compound; space group; case; method; remark; result; experiment
hexagonal IrMo2; P-6m2; -; optB88-vdW; -; density of states within about 0.2 eV of the Fermi level 0.904 states/eV per atom; -
cubic CoCaKH6; F-43m; -; PET-OMat-S+D3(BJ) (machine-learned potential); -; formation energy -0.42 eV per atom; -
trigonal VHfSi2C4; P3m1; -; TPSS; doubtful: it includes the strain energy of another functional's geometry; formation energy -0.11 eV per atom; -
tetragonal CdAs2; I4122; -1.5% biaxial strain in the (110) plane; optPBE-vdW; -; lowest optical phonon at the zone centre (negative if imaginary) 41.84 cm⁻¹; -
hexagonal MoTe2; P-6m2; +1% biaxial strain in the (0001) plane; mBJ; -; computed smallest direct gap 1.004 eV; unstrained MoTe2 (P63/mmc): smallest direct gap 1.03 eV (room-temperature photoluminescence)
trigonal Ti6P; P-31m; -; r²SCAN; -; formation energy -0.27 eV per atom; -
tetragonal ZrInTe; P4/nmm; -; mBEEF; -; formation energy -0.36 eV per atom; -
half-Heusler RhScTe; -; -; HSE; -; computed band gap 1.00 eV; -
rhombohedral InLu3S6; R3; -; SevenNet-0 (machine-learned potential); -; lowest optical phonon at the zone centre (negative if imaginary) 62.64 cm⁻¹; -
orthorhombic Ga2VTa; Amm2; -; r2SCAN+SOC; -; volume 15.3 Å³ per atom; -
rhombohedral RaLi4Sb2; R-3m; -0.5% biaxial strain in the (0001) plane; GGA-PBEsol; -; lowest optical phonon at the zone centre (negative if imaginary) 59.51 cm⁻¹; -
tetragonal AlInZr2; P4/mmm; +1% biaxial strain in the (100) plane, other dimensions held; r²SCAN; -; lowest optical phonon at the zone centre (negative if imaginary) 97.42 cm⁻¹; -
rhombohedral SnInCu; R-3m; -; GGA-PBEsol; -; "lowest optical phonon at the zone centre (negative if imaginary) 57.12 cm⁻¹; resistivity from phonons at 300 K (in the basal plane) 8.288 μΩ cm; resistivity from phonons at 300 K (along c) 7.772 μΩ cm; electron-phonon coupling constant λ 0.396; electrons' mean free path at 300 K 13.52 nm"; -
Mg2Zn3S5; R3m; +3.38% shear strain between [1-100] and [11-20]; B3PW91; -; computed band gap 3.76 eV; -
tetragonal HfBaN2; P4/nmm; -; PET-OMAD-S (machine-learned potential); -; volume 17.6 Å³ per atom; -
hexagonal Ga2Ag3Sr; P6/mmm; -; LDA; -; formation energy -0.28 eV per atom; -
monoclinic SiSe2; P21/c; -; HSE06+D3; -; highest zone-centre vibration of the computed cell 495.9 cm⁻¹; -
rhombohedral SnIn3Ge2Sb3; R3; -; r²SCAN; -; volume 27.1 Å³ per atom; -
rhombohedral NbSe2; R-3m; -; r2SCAN+D3(BJ); -; volume 22.4 Å³ per atom; NbSe2 (P-6m2): volume 22.24 Å³/atom (diffraction)
orthorhombic GaMn; Cmcm; +3.6% shear strain between [100] and [010]; PET-OMat-S (machine-learned potential); -; "energy relative to the unstrained cell 0.016 meV/atom; shear stress 0.161 GPa"; -
RhSn2; I4/mcm; -; LDA; -; volume 19.0 Å³ per atom; volume 19.25 Å³/atom (diffraction)
tetragonal Ru2CaGeAs; I4mm; -; r²SCAN; -; volume 18.0 Å³ per atom; -
monoclinic GaAlCu2S2Se2; C2; -; WC; -; energy of mixing from CuAlSSe and CuGaSSe in the I212121 structure 1.517 meV/atom; -
tetragonal Ga2AgLiTe4; I-4; +3.6% uniaxial strain along [110]; r²SCAN; without LO-TO splitting; highest zone-center phonon frequency 303 cm⁻¹; -